Simulation summary

HfSnSe$_2$Te$_2$ (space group #6) (-1.2% (100) biaxial strain) was studied in r2SCAN+D3(BJ), where its distance from Te to its farthest first-shell neighbor equals 2.942 angstrom and its strain along the (100) plane normal equals 0.818 %.
Within PBE, PtNiGe (space group #6) is found to have a V/N of 14.4 Å³/atom.
CuSiN2 (space group P-6m2) was studied in LDA (remark: without LO-TO splitting), where its maximum zone-center phonon frequency (no LO-TO splitting) equals 836 1/cm.
Within PET-OMat-S (machine-learned potential), ZnV$_2$O$_4$ (space group #141) (+1.2% [110] uniaxial strain) is found to have a V/N of 11.3 Å³/atom. In the lab, unstrained ZnV2O4 (Fd-3m) shows a volume of 10.62 Å³/atom (diffraction).